DFT results

We ran HSE06 hybrid DFT on PbZrO3 (space group I4/m) and found that its V/N is 17.6 Å³ per atom. Measurements on PbZrO3 (Pbam) find a volume of 14.27 Å³/atom (100 K, diffraction).
When the (10-14) rhombohedral Sc4HfN4 surface (space group R-3m, rhombohedral) is calculated with r2SCAN meta-GGA, the work function Φ is 2.72 eV.